{"compound": "GeHfN4O2Si2", "space_group": "P1", "system": "cell parameters taken from TiGeSi2N4O2", "method": "PBE", "mean distance to the nearest neighbour [Å]": 1.717, "mean distance from the Hf site to its 4 nearest neighbours [Å]": 2.013}
{"compound": "InMo3Te3", "space_group": "P6_3/m", "system": "+3% (0001) biaxial strain", "method": "LDA", "energy relative to the unstrained cell [meV/atom]": 8.314, "mean in-plane stress, positive in tension [GPa]": 1.753}
{"compound": "Cd3SSe2", "space_group": "P-3m1", "method": "PBE", "formation energy [eV per atom]": -0.49}
{"compound": "AlGa2PSb2", "space_group": "P3m1", "system": "+2.25% (0001) biaxial strain", "method": "PBEsol+SOC", "density of states within about 0.2 eV of the Fermi level [states/eV per atom]": 0.049}
{"compound": "B19 IrW", "space_group": "Pmma", "method": "PBEsol", "remark": "doubtful", "mean Fermi velocity [10⁵ m/s]": 5.546}
{"compound": "TaWO4", "space_group": "I-4m2", "method": "PBEsol", "remark": "without LO-TO splitting", "highest zone-center phonon frequency [cm⁻¹]": 625}
{"compound": "GaInTe2", "space_group": "P4/mmm", "method": "PBEsol", "remark": "doubtful", "mean Fermi velocity [10⁵ m/s]": 7.989}
{"compound": "SiGe", "space_group": "Imm2", "method": "PBE", "bulk modulus [GPa]": 74}
{"compound": "wurtzite cadmium(II) telluride", "method": "PBE+D3(BJ)", "calculated band gap [eV]": 0.72, "measured": "CdTe (P63mc): band gap = 1.47 eV (film, UV-Vis absorption)"}
{"compound": "CdFeOTe", "space_group": "Cmmm", "method": "PBEsol", "volume [Å³ per atom]": 17.8}
{"compound": "In2O3", "space_group": "C2/m", "method": "r2SCAN", "volume [Å³ per atom]": 12.2, "measured": "In2O3 (R-3c): volume = 12.61 Å³/atom (diffraction)"}
{"compound": "CoHoPdSn3", "space_group": "Pbcm", "method": "PBE", "volume [Å³ per atom]": 21.0}